{"compound": "silver orthothiophosphate (Ag3PS4)", "space_group": "P-43n, no. 218", "method": "HSE06", "calculated energy band gap [eV]": 1.9, "experimental value": "Ag3PS4 (Pmn21): band gap = 2.43 eV (powder, diffuse reflectance)"}
{"compound": "Sb4Te3Se3", "space_group": "Cm", "method": "HSE06", "calculated energy band gap [eV]": 0.3, "experimental value": "Sb2Se1.5Te1.5 (alloy): optical gap = 0.09 eV (optical properties)"}
{"compound": "AuCu3-type ScIn3", "method": "r²SCAN", "interband part of Im ε(ω) at a photon energy of 3 eV": 13, "interband part of Im ε(ω) at a photon energy of 5 eV": 7.3}
{"compound": "NaNd2OsO6", "space_group": "P21/c, no. 14", "method": "r2SCAN shifted to the HSE06 gap", "RI (long-wavelength limit)": 2.13, "high-frequency dielectric constant": 4.55, "refractive index n (λ = 589 nm)": 2.22, "long-wavelength birefringence": 0.051, "birefringence at a wavelength of 589 nm": 0.052, "Abbe number": 13}
{"compound": "Ba2Cu(PO4)2", "space_group": "C2/m, no. 12", "method": "r²SCAN", "bulk-to-shear modulus ratio": 2.50, "vl [km/s]": 4.96, "transverse speed of sound [km/s]": 2.53, "average sound speed v_avg [km/s]": 2.84, "θD [K]": 335, "minimal lattice thermal conductivity (k_min) [W/(m·K)]": 0.88}
{"compound": "CaPb(CO3)2", "space_group": "R-3, no. 148", "method": "r²SCAN", "mean Bader effective charge QB of Ca [e]": 1.67, "mean Bader effective charge QB of Pb [e]": 1.53, "mean Bader effective charge QB of C [e]": 2.36, "mean Bader effective charge QB of O [e]": -1.32}
{"compound": "Na3Mg2CoO6", "space_group": "C2/m", "method": "HSE06", "calculated Eg^dir [eV]": 2.17}
{"compound": "BaIr", "space_group": "P63/mmc, no. 194", "method": "r²SCAN", "principal component of the electric field gradient at the barium site [×10²¹ V/m²]": 10.0, "Ba quadrupolar asymmetry parameter ηQ": 0.00, "absolute value of eQV_zz/h at the barium nucleus [MHz]": 57.3, "highest-frequency Ba NQR line [MHz]": 28.6}
{"compound": "Rb2VIBr5", "space_group": "Imm2, no. 44", "method": "HSE06", "calculated energy band gap [eV]": 1.1}
{"compound": "Sc2Nb3Si4", "space_group": "Pnma, no. 62", "method": "r²SCAN", "N(EF) [per eV per atom]": 0.33}
{"compound": "Rb2IrCl4F2", "space_group": "C2/m, no. 12", "method": "HSE06", "calculated energy band gap [eV]": 1.6}
{"compound": "K2VS2F", "space_group": "P-3m1, no. 164", "method": "r²SCAN", "atomic volume [Å³ per atom]": 20}
{"compound": "Cd4Al6O12Te", "space_group": "I-43m, no. 217", "method": "r2SCAN shifted to the HSE06 gap", "energy at which direct absorption first reaches 10 per micrometre [eV]": 4.54, "absorption coefficient at 589 nm from direct transitions [per μm]": 0.00, "ideal PCE at 0.5 μm absorber thickness (direct transitions only) [%]": 0.1}
{"compound": "CaPd2P", "space_group": "Cmcm", "method": "r²SCAN", "ρλ product along the least favorable axis [×10⁻¹⁶ Ω m²]": 22.9}
{"compound": "NdOsO4", "space_group": "Pna21, no. 33", "method": "r²SCAN", "average atomic basin volume of neodymium from Bader analysis [Å^3]": 16.3, "average atomic basin volume of osmium from Bader analysis [Å^3]": 10.9, "average atomic basin volume of oxygen from Bader analysis [Å^3]": 12.6}
{"compound": "BaIr4Ge6", "space_group": "Fmm2", "method": "r²SCAN", "electron occupation of the 5p subshell per barium atom": 5.9, "occupied Ba 5p band center relative to the Fermi level [eV]": -13.18, "electron occupation of the 5d subshell per iridium atom": 8.1, "occupied Ir 5d band center relative to the Fermi level [eV]": -3.73, "electron occupation of the 4s subshell per germanium atom": 1.5, "occupied Ge 4s band center relative to the Fermi level [eV]": -9.28}
{"compound": "NpTe3", "space_group": "Cmcm, no. 63", "method": "r2SCAN+rVV10", "net spin moment [μB/atom]": 0.0}
{"compound": "Sc4SnSiN", "space_group": "Cmcm, no. 63", "method": "r²SCAN", "total spin moment (SOC included) [μB per formula unit]": 0.75}
{"compound": "Ca9Y3Co4O24", "space_group": "P1, no. 1", "method": "r2SCAN+U", "shear modulus μ [GPa]": 59.7, "Young's modulus E [GPa]": 153, "ν": 0.28, "mass density [g/cc]": 4.16, "inverse volume compressibility [GPa]": 112, "universal anisotropy": 0.28}
{"compound": "Rb2KSn2Cl7", "space_group": "C2/m, no. 12", "method": "r2SCAN+rVV10", "E_above_hull [meV per atom]": 76, "cohesive energy Ec [eV per atom]": 3.27, "mass density [g/cc]": 2.84, "formation energy with SOC [eV per atom]": -1.709}
{"compound": "NaAg3TiS4", "space_group": "P-43m", "method": "r²SCAN", "average atomic basin volume of sodium from Bader analysis [Å^3]": 11.7, "average atomic basin volume of silver from Bader analysis [Å^3]": 23.3, "average atomic basin volume of titanium from Bader analysis [Å^3]": 9.9, "average atomic basin volume of sulfur from Bader analysis [Å^3]": 31.7}
{"compound": "Mn6OF11", "space_group": "C2, no. 5", "method": "r2SCAN+U", "CBM effective mass [m_0]": 1.40}
{"compound": "CaMnCoP2", "space_group": "I-4m2", "method": "r²SCAN", "unscreened Drude ħω_p [eV]": 2.90, "smallest principal Drude plasma energy ħω_p [eV]": 2.82, "lowest plasmon frequency [eV]": 18.19, "solar-weighted absorptance of an optically thick sample [%]": 53, "luminous transmittance T_lum for a 10 nm thin film [%]": 36, "hyperbolic window width [eV]": 0.00}
{"compound": "Ba2Mg16In", "space_group": "R3m, no. 160", "method": "r²SCAN", "Ba 5d PDOS at EF (states/eV/Ba atom)": 1.12, "In 5s PDOS at EF (states/eV/In atom)": 0.036, "In 5p PDOS at EF (states/eV/In atom)": 0.57}